Calculated properties

columbite-type O2Sn
functional: LAK
calculated energy gap: 1.98 eV
experimental value: O2Sn (Pbcn): band gap 3.74 eV (film, optical transmission)

LuBiSc2O6 in R32
functional: GGA-PBE
calculated energy gap: 1.76 eV

Ba2HfO9SrTi2 in Cmmm, (001) biaxial strain, ε = +2%
functional: r²SCAN
longest Sr bond length in the first coordination shell: 2.905 Å
strain perpendicular to the (001) plane: -1.148 %

Ba2MnMoO6 in Fm-3m, (001) biaxial strain, ε = +1.5%
functional: RPBE
calculated energy gap: 0.00 eV

GeC3O8 in C2
functional: SevenNet-l3i5+D3(BJ) (machine-learned potential)
shear modulus (VRH average): 66.81 GPa
E_VRH: 159.0 GPa

Ta3NbO10 in Pm
functional: HSE06@PBE
calculated energy gap: 3.93 eV

CrI3, nanosheet, under an in-plane biaxial strain of +0.75%
functional: MACE-MPA-0 (machine-learned potential)
E(ε) − E(0): 0.620 meV atom⁻¹
average in-plane stress σ2D (+ tensile, − compressive): 0.245 N/m

As2BiCd3P in P-6m2
functional: r²SCAN
density ρ: 5.669 g/cm3
nearest-neighbor distance averaged over all atoms: 2.631 Å
a-axis length: 4.694 Å
cell length c: 11.16 Å
mean radius of the first coordination shell around the cadmium site: 2.693 Å